compound  symmetry  case  theory  remark  highest phonon wavenumber at q = 0 (without LO–TO splitting) [cm^-1]  experimental value
h-BN  -  +1% uniaxial strain along [11-20]  r²SCAN+rVV10  without LO-TO splitting  1349  unstrained BN (hexagonal, AA' stacking, P63/mmc): highest zone-centre phonon 1366 cm⁻¹ (Raman spectroscopy)
ferroelectric NaNO2  -  at 2.5 GPa  PET-OMat-S (machine-learned potential)  without LO-TO splitting  1324  NaNO2 (Imm2) at ambient pressure: highest zone-centre phonon 1327 cm⁻¹ (powder, Raman)
HfSnS3Se  Cm  on the lattice of HfPtS3Se  r²SCAN+D3(BJ)  without LO-TO splitting  360  -
NbMo2Si6  C222, no. 21  -1% biaxial strain in the (001) plane  r2SCAN meta-GGA  without LO-TO splitting  425  -
SrBePH  P3m1  on the lattice of CaBePH  PET-OMAD-S (machine-learned potential)  without LO-TO splitting  1441  -
Li2Be2PSb  P4mm  -  PET-OMat-S (machine-learned potential)  without LO-TO splitting  521  -
TiNbAu  P4/nmm, no. 129  -  SevenNet-l3i5 (machine-learned potential)  without LO-TO splitting  210  -
Al3RhGa2  Immm, no. 71  -  HSE06 hybrid DFT  without LO-TO splitting  319  -
CaTl2I4  C2/m, no. 12  at 1 GPa  r2SCAN meta-GGA  without LO-TO splitting  186  -
Ta2TiMoP4  P3m1, no. 156  -  DFT (PBEsol)  without LO-TO splitting  416  -
VPd2Au  P4/mmm, no. 123  -  rev-vdW-DF2  without LO-TO splitting  273  -
ScRuCo2C  P4/mmm  +2% biaxial strain in the (001) plane, other dimensions held  r2SCAN meta-GGA  without LO-TO splitting  572  -
SiGe  P63mc, no. 186  -0.5% biaxial strain in the (10-10) plane  GFN1-xTB (tight binding)  without LO-TO splitting  337  Si0.5Ge0.5 (diamond-type random alloy, Fd-3m): highest zone-centre phonon 490 cm⁻¹ (film, 300 K, Raman scattering)
chalcopyrite AgInS2  I-42d  -  r2SCAN meta-GGA  without LO-TO splitting  324  -
InGa2Al3As6  P3m1, no. 156  +3% biaxial strain in the (0001) plane  r2SCAN meta-GGA  without LO-TO splitting  371  -
Sc2TeS  R3m, no. 160  -1% biaxial strain in the (11-20) plane  DFT (PBEsol)  without LO-TO splitting  362  -